First-principles data

Calculations on Sr2CaS3 (P-3m1) with MACE-MPA-0 (machine-learned potential) yield a heat of formation of -2.1 eV/atom. With GAM, we obtain for CoCu4In (F-43m, #216) (remark: not the ground state) a net magnetic moment μ of 0.3 Bohr magnetons per atom. Calculations on CdS (cadmium sulphide) (P63mc, #186) (at 10 GPa) with r2SCAN0 yield a volume per atom of 22 A^3/atom. When CdS (F-43m) at ambient pressure is measured, the volume is 24.81 Å³/atom (diffraction). With r2SCAN+D3(BJ), we obtain for HHfIO (R-3m, #166) a density ρ of 8.535 g/cm3, a ⟨d_NN⟩ of 2.308 Å, a lattice parameter along the a axis of 3.621 Å, a cell length c of 33.15 Å and a ⟨d_NN⟩ (Hf site, 7-fold coordination) of 2.156 Å. Calculations on O11V2W2 (R-3m, #166) with DD-r2SCANH yield a calculated band gap of 2.0 eV. With DFT (PBEsol), we obtain for As4In4SZn (R3m, #160) a volume per atom of 27 A^3/atom. With DFT (PBEsol), we obtain for ZnO (zinc(II) oxide) (R3m, #160) a lowest optical phonon frequency at Γ (imaginary shown as negative) of 65.32 1/cm. Calculations on Ga3AlPAs3 (Pmm2) with r2SCAN meta-GGA yield a heat of formation of -0.5 eV/atom. With DFT (PBEsol), we obtain for PdInO2 (R-3m) (remark: without LO-TO splitting) a highest phonon wavenumber at q = 0 (without LO–TO splitting) of 648 1/cm. With r2SCAN+D3(BJ), we obtain for 1T-niobium ditelluride (uniaxially strained by -0.5% along [1-100]) a lattice parameter along the a axis of 3.675 Å, a cell length c of 6.862 Å, a density ρ of 7.179 g/cm3, a ⟨d_NN⟩ of 2.793 Å, a shortest Nb–neighbor distance in the first coordination shell of 2.793 Å and a maximum first-shell Nb–neighbour separation r_max of 2.796 Å. In experiments on NbTe2 (P-3m1), a = 3.66 Å (nanostructure). In experiments on unstrained NbTe2 (hexagonal), the density is 7.6 g/cm³ (298 K). With r2SCAN meta-GGA, we obtain for Ga4S3Se2Te (Cm, #8) a heat of formation of -0.7 eV/atom. Calculations on Pt2SSe (P-4m2, #115) (uniaxially strained by -1% along [110]) with HSE06 hybrid DFT yield a lattice parameter along the a axis of 3.588 Å, a cell length c of 6.221 Å, a density ρ of 10.39 g/cm3, a ⟨d_NN⟩ of 2.355 Å, a shortest S–neighbor distance in the first coordination shell of 2.335 Å and a maximum first-shell S–neighbour separation r_max of 2.335 Å. With r2SCAN meta-GGA, we obtain for Cs6AgAuO2 (P-6m2) an electron effective mass m* of 0.60 m0. With HISS, we obtain for GaMnSn (I4mm, #107) (+1% (001) biaxial strain) a net magnetic moment μ of 0.0 Bohr magnetons per atom. With rVV10, we obtain for NbSe4Zr (P2/m, #10) (remark: without LO-TO splitting) a highest phonon wavenumber at q = 0 (without LO–TO splitting) of 262 1/cm. With PBEsol+SOC, we obtain for VFeCoGa (F-43m) a density of states within about 0.2 eV of the Fermi energy of 0.819 states/eV per atom, a largest atomic spin magnetic moment of 0.559 Bohr magnetons and a max. abs. orbital moment on a single atom of 0.007 Bohr magnetons. Calculations on FeBe3 (P4/mmm) (-0.8% uniaxial strain along [110]) with WC (remark: not the ground state) yield a net magnetic moment μ of 0.0 Bohr magnetons per atom. With SevenNet-0 (machine-learned potential), we obtain for AgInSnO4 (I-4) a heat of formation of -1.1 eV/atom. With vdW-DF2, we obtain for Cl6NaRbSr2 (R3, #146) (remark: doubtful) a harmonic average of the effective mass of holes over crystal directions of 4.183 m0. With rSCAN, we obtain for LaOsSc (P4/nmm, #129) a volume per atom of 23 A^3/atom. With SCAN, we obtain for rutile-type silicon dioxide (uniaxially strained by -1% along [100]) a volume per atom of 8 A^3/atom. Experiment gives unstrained SiO2 (P42/mnm) a volume of 7.75 Å³/atom (diffraction). With DD-RSH-CAM, we obtain for CsTlO2 (R3m) a calculated minimum direct band gap of 2.862 eV. With PET-OMat-S (machine-learned potential), we obtain for rock-salt ScN (Fm-3m) (-3% biaxial strain in the (110) plane) a lowest optical phonon frequency at Γ (imaginary shown as negative) of 278.7 1/cm. Calculations on Pb5Ge2Si3 (Imm2) with PET-MAD-S 1.6 (machine-learned potential) (remark: doubtful: it relaxed to a cell whose proportions differ from the given one's by over 8%; without LO-TO splitting) yield a highest phonon wavenumber at q = 0 (without LO–TO splitting) of 438 1/cm. With r2SCAN meta-GGA, we obtain for VS2 (vanadium disulfide) (Pa-3, #205) a net magnetic moment μ of 1.0 Bohr magnetons per atom. Calculations on AlCu5 (F-43m, #216) with HSE06 hybrid DFT yield a volume per atom of 13 A^3/atom. With r2SCAN meta-GGA, we obtain for Ge3O8Pb (P2/m, #10) (remark: without LO-TO splitting) a highest phonon wavenumber at q = 0 (without LO–TO splitting) of 817 1/cm. With DFT (PBEsol), we obtain for Al3GaO4P4Zn4 (P1, #1) a compression modulus of 97 GPa. With DFT (PBEsol), we obtain for RbMgTlF4 (I4mm) a harmonic average of the effective mass of holes over crystal directions of 1.141 m0, a VRH shear modulus G of 16.62 GPa, a polycrystalline Young's modulus (Hill) of 44.04 GPa, an elastic stiffness constant C11 of 85.59 GPa and an elastic stiffness constant C12 of 32.26 GPa. Calculations on AlAu3Ga2Se6 (C2/m, #12) with HSEsol (remark: doubtful: it includes the strain energy of another functional's geometry) yield a mixing enthalpy with respect to R-3m AuAlSe2 and R-3m AuGaSe2 of 0.390 meV/atom. Calculations on AuGaS2 (I-42d) with DFT (PBEsol) (remark: without LO-TO splitting) yield a highest phonon wavenumber at q = 0 (without LO–TO splitting) of 357 1/cm. With MACE-MPA-0 (machine-learned potential), we obtain for WN (tungsten mononitride) (P63mc, #186) (remark: doubtful) a heat of formation of -0.2 eV/atom. Experimentally, WN (δ, WC-type, P-6m2) has a formation enthalpy of -24.5 kJ/mol (298 K).